C2H2BNF4 (P21): calculated and measured properties

Volume. Calculations give 10.58 Å³/atom with r2SCAN+rVV10. Experiment gives 11.65 Å³/atom (173 K, diffraction).